Computed values

Ti2MoWGe4Si4 [C222] by GGA-PBEsol => atomic volume 14.3 Å^3/atom
Al1 Co2 Ta1 [Fm-3m], -2.25% biaxial strain parallel to (001), zero out-of-plane strain by r2SCAN+rVV10 => calculated band gap Eg 0.00 eV
Co3 Ga4 V1 [P4/mmm] by LDA => calculated band gap Eg 0.00 eV
Co1 Pt3 [C2/m], +3.6% biaxial strain parallel to (001), zero out-of-plane strain by LDA => average DOS within approximately ±0.2 eV of the Fermi level 1.384 states/eV per atom, avg. Fermi velocity vF 2.930 10⁵ m/s, electron spin polarization in an energy window around EF -35.43 %, largest atomic spin magnetic moment 2.030 μ_B [observed: unstrained Co1 Pt3 (Pm-3m): ordered moment = 1.64 μB (for Co, polarized neutron diffraction)]
wurtzite AlAs [P63mc] by GFN1-xTB (tight binding) => atomic volume 21.7 Å^3/atom [observed: AlAs (F-43m): volume = 22.67 Å³/atom (diffraction)]
Al4 As3 Ga2 P3 [P-4m2] by GGA-PBEsol (remark: without LO-TO splitting) => highest-frequency Γ mode without LO–TO splitting 448 cm^-1
Ag1 Ga2 Pd1 Ti2 [P-6m2] by r²SCAN => ρλ along the c-axis 4.483 10⁻¹⁶ Ω m²
B2 ScRu [Pm-3m] by HSE12s => average DOS within approximately ±0.4 eV of the Fermi level 0.504 states/eV per atom
Cs2Zn2AsP [C2/m] by r²SCAN => reciprocal of the direction-averaged inverse hole effective mass 0.182 mₑ, ω_max(Γ) of the simulation cell 316.6 cm^-1, excess enthalpy over a mechanical mixture of P63/mmc CsZnP and P63/mmc CsZnAs 1.738 meV/atom
W3MoS3Se5 [P3m1], -1% biaxial strain in the (0001) plane by r2SCAN+D3(BJ) => atomic volume 19.2 Å^3/atom
As2 Ba1 Ir2 [I4/mmm] by r²SCAN => lattice parameter a 4.067 Å, c-axis lattice parameter 12.99 Å, calculated density 10.38 g cm⁻³, mean nearest-neighbour distance 2.653 Å, average distance between Ir and its 4 nearest neighbours 2.459 Å [observed: a = 4.052, c = 12.787 Å (polycrystal, 295 K, powder X-ray diffraction)]
Au1 Zn5 [P-62m], 2.5 GPa by PET-OMAD-S (machine-learned potential) (remark: without LO-TO splitting) => highest-frequency Γ mode without LO–TO splitting 218 cm^-1
Al3 As1 N1 P1 [Imm2] by LDA => CBM effective mass 0.17 mₑ
beryllium sulfide (BeS) [P42/mnm], biaxially strained by +3% in the (001) plane by HSE06+BSE => 589 nm refractive index with excitonic contributions included 2.401
delafossite YCuO2 [R-3m] by HSE06 => strong optical absorption onset E_onset at 10 μm⁻¹ 4.145 eV, 589 nm reflectivity 11.21 %, refractive index n (λ = 589 nm) 2.007, k at 589 nm 0.000, refractive index n (λ = 193 nm) 1.644, k at 193 nm 0.568
As1 Ca2 Cs2 P1 [P4mm] by r²SCAN => heat of formation -1.02 eV per atom
CsKPdCl4 [Pmmm], +3% biaxial strain in the (001) plane, other dimensions held by LDA => calculated band gap Eg 1.57 eV
Ca1 Sn1 Sr2 Te4 [P2/m] by WC => reciprocal of the direction-averaged inverse hole effective mass 0.847 mₑ
Mg6SSe2Te3 [Pm], +1.2% biaxial strain in the (100) plane by r²SCAN => lowest zone-center optical phonon frequency (negative if imaginary) 42.34 cm^-1, average electronic part of the relative permittivity 4.626, orientationally averaged refractive index in the long-wavelength limit 2.151
As1 Ga2 In1 Sb2 [P3m1] by r2SCAN+SOC => atomic volume 28.9 Å^3/atom
Ge5 Sn3 [R3m] by rev-vdW-DF2 (remark: doubtful: it includes the strain energy of another functional's geometry) => heat of formation 0.05 eV per atom
yttrium niobate (YNbO4) [P21/c] by AM05 => reciprocal of the direction-averaged inverse hole effective mass 5.010 mₑ
V2O5 [P-1], at 3 GPa by HISS => atomic volume 12.1 Å^3/atom [observed: V2O5 (Pmmn) at ambient pressure: volume = 12.80 Å³/atom (292 K, diffraction)]
Pt2 Se7 Te1 Zr2 [P3m1] by TM (remark: doubtful: it includes the strain energy of another functional's geometry) => heat of formation -0.87 eV per atom